Computed values

[PET-MAD-S 1.6 (machine-learned potential)] 2H-silicon carbide (P6_3mc), wurtzite-type initial configuration: E − E(R3m) = 10.88 meV/atom
[PET-OMat-S (machine-learned potential)] Li2NiZrS4 (P2/m): mean atomic volume = 17.2 Å³/atom
[PET-OMat-S (machine-learned potential)] HfNbNi2 (P4/mmm), 9 GPa: minimum optical phonon frequency ω_min at the Γ point (imaginary modes negative) = 103.0 1/cm
[vdW-DF-cx] clausthalite (lead selenide): G_VRH = 30.45 GPa, polycrystalline Young's modulus (Hill) = 76.98 GPa, second-order elastic constant C11 = 139.1 GPa, second-order elastic constant C12 = 11.99 GPa, second-order elastic constant C44 = 17.70 GPa [measured: shear modulus = 25.9 GPa (clausthalite), Young's modulus = 64.8 GPa, C11 = 124 GPa (300 K), C12 = 19 GPa (300 K), C44 = 15.53 GPa (cubic, single crystal, 298 K)]
[DFT (PBEsol)] Sr2AlTaS6 (C2/m): unit-cell edge length a = 11.51 Å, unit-cell edge length b = 6.639 Å, c-axis length = 6.798 Å, crystallographic density Dx = 4.546 g/cc, mean NN distance = 2.495 Å, conventional unit cell angle β = 125.9 °
[DFT (PBEsol)] K2NiF4-type Ba2ZrO4: mean atomic volume = 16.8 Å³/atom [measured: volume = 17.16 Å³/atom (diffraction)]
[bond-order (force field)] Cd2SeTe (R3m): mean atomic volume = 30.7 Å³/atom
[DFT (PBEsol)] NaCl-type lanthanum phosphide, under biaxial strain of -1.5% in the (001) plane (remark: without LO-TO splitting): top zone-centre optical mode = 194 1/cm
[SevenNet-l3i5 (machine-learned potential)] MgZnO2 (P3m1): mean atomic volume = 12.3 Å³/atom
[MACE-MPA-0 (machine-learned potential)] YScInN3 (P3m1), under biaxial strain of -2.4% in the (11-20) plane, other dimensions fixed: strain energy per atom = 19.26 meV/atom, mean biaxial stress (tension positive) = -10.34 GPa
[DFT (PBEsol)] P2TaNbO8 (Pm): ΔHf = -2.02 eV atom⁻¹
[DFT (PBEsol)] WTaCN (Pm), under biaxial strain of +1.5% in the (001) plane: mean atomic volume = 10.8 Å³/atom
[DFT (PBEsol)] GaAl5N3P3 (P3m1): G_VRH = 57.64 GPa, polycrystalline Young's modulus (Hill) = 148.6 GPa, second-order elastic constant C11 = 190.5 GPa, second-order elastic constant C12 = 73.55 GPa, second-order elastic constant C13 = 74.58 GPa, second-order elastic constant C33 = 231.8 GPa
[DFT-LDA] Ta2WMoSe8 (Pmm2): ΔHf = -0.72 eV atom⁻¹
[DFT (PBEsol)] CdZnSSe (Pmm2), +0.75% biaxial strain in the (100) plane: unit-cell edge length a = 3.976 Å, unit-cell edge length b = 4.085 Å, c-axis length = 5.830 Å, crystallographic density Dx = 5.065 g/cc, mean NN distance = 2.426 Å, minimum first-shell coordination distance d_min of Cd = 2.533 Å
[PBE+U] NaCo4BiO7 (Cmc2_1): unit-cell edge length a = 6.357 Å, unit-cell edge length b = 10.86 Å, c-axis length = 10.32 Å
[GW (G0W0@PBE)] wurtzite gallium arsenide (P6_3mc): calculated band gap = 0.89 eV [measured: GaAs (phase not stated): band gap = 1.43 eV (low-temperature grown)]
[DFT (PBEsol)] GeSiO4 (C2/m), 6 GPa: unit-cell edge length a = 8.536 Å, unit-cell edge length b = 5.545 Å, c-axis length = 8.567 Å, crystallographic density Dx = 5.396 g/cc, mean NN distance = 1.798 Å, minimum first-shell coordination distance d_min of O = 1.756 Å
[DFT (PBE)] Ca2AlTaO6 (P4/mmm): calculated smallest direct gap = 2.308 eV
[DFT-LDA] In3GaSe3S, 2D sheet (remark: doubtful): minimum first-shell coordination distance d_min of S = 2.322 Å
[r2SCAN meta-GGA] KLuZr2O6 (Pmm2): mean atomic volume = 14.6 Å³/atom
[RPBE] TiRuP (P-62m), 2 GPa: mean atomic volume = 13.9 Å³/atom
[r2SCAN meta-GGA] Mg3Sb2 (P-3m1), on the lattice of Mg3Bi2: mean NN distance = 2.934 Å, average nearest-neighbor distance at the 7-coordinate Sb site = 3.024 Å
[PET-OMat-S (machine-learned potential)] Sr2AgAuAs2 (P-6m2): minimum optical phonon frequency ω_min at the Γ point (imaginary modes negative) = 52.22 1/cm